First-principles data

- HgV2S4 (space group Fd-3m): DFT-PBEsol magnetic moment 0.56 μB/atom
- Cu2SnSiO6 (space group R3): DFT-PBEsol magnetic moment 0.20 μB/atom
- EuPdRhGe2 (space group P4/nmm): PBE+U magnetic moment 1.41 μB/atom
- FeGaSn (space group Cmce): DFT-PBE magnetic moment 0.70 μB/atom
- CrGeTe3, nanosheet: DFT-r2SCAN magnetic moment 0.60 μB/atom
- Mg2FeVO6 (space group P4/mmm): DFT-PBEsol magnetic moment 0.24 μB/atom
- α-Co (space group P63/mmc): WC magnetic moment 1.54 μB/atom [experiment: saturation moment per atom = 1.7 μB (0 K)]
- Cu2CoMnO4 (space group I-4m2), ε_biax = +0.5% in the (001) plane: DFT-PBEsol magnetic moment 0.57 μB/atom
- BaMn2SnO6 (space group P4/mmm): DFT (LDA) magnetic moment 0.59 μB/atom
- BaPbMn2O6 (space group P-6m2): DFT-PBE magnetic moment 0.60 μB/atom
- KMnS2 (space group C2/c), +1.6% uniaxial strain along [100]: DFT-PBE magnetic moment 0.50 μB/atom
- Na2MnSnTe4 (space group Cm), +5.4% shear strain between [010] and [100]: DFT (LDA) magnetic moment 0.43 μB/atom
- Fe5CoB6 (space group Amm2): DFT-PBE magnetic moment 0.51 μB/atom
- ErTlSeTe (space group R3m): HSEsol magnetic moment 0.70 μB/atom
- Nb2Co3Ag (space group R-3m): MS2 magnetic moment 0.82 μB/atom
- Fe2PtNi (space group Pmmm): LAK magnetic moment 1.76 μB/atom
- CrHfN2 (space group P4/mmm): DFT-PBE magnetic moment 0.72 μB/atom
- BaSrMnWO6 (space group F-43m), 4 GPa: DFT-PBEsol (remark: doubtful: the k-mesh, or the interpolation on it, may be too coarse) magnetic moment 0.29 μB/atom
- Cs4V2O7 (space group P63/mmc): PBE+U magnetic moment 0.00 μB/atom
- Co3Cu3Ni2 (space group Pmm2), in the Co3Pd3Ni2 lattice: DFT-PBEsol magnetic moment 0.75 μB/atom
- Mn3BN3 (space group P4/mmm), in the Zn3BN3 lattice: rVV10 magnetic moment 1.69 μB/atom
- tetragonal perovskite SrRuO3 (space group I4/mcm), -2.4% uniaxial deformation along [100]: DFT-r2SCAN magnetic moment 0.40 μB/atom [experiment: unstrained SrRuO3 (orthorhombic perovskite, Pnma): saturation moment per atom = 0.28 μB]
- FeCr2O4 (space group Fd-3m), (001) plane strained biaxially by +2%, remaining dimensions unchanged: DFT-PBEsol magnetic moment 0.29 μB/atom [experiment: unstrained FeCr2O4 (spinel, Fd-3m): saturation moment per atom = 0.12 μB (4.2 K, at 10 kOe)]
- FeCoPtNi (space group Pmm2), +0.8% uniaxial strain along [010]: DFT-r2SCAN magnetic moment 1.50 μB/atom [experiment: unstrained FeCoPtNi (alloy, Fm-3m): saturation moment per atom = 1.452 μB (50 K, isothermal magnetization)]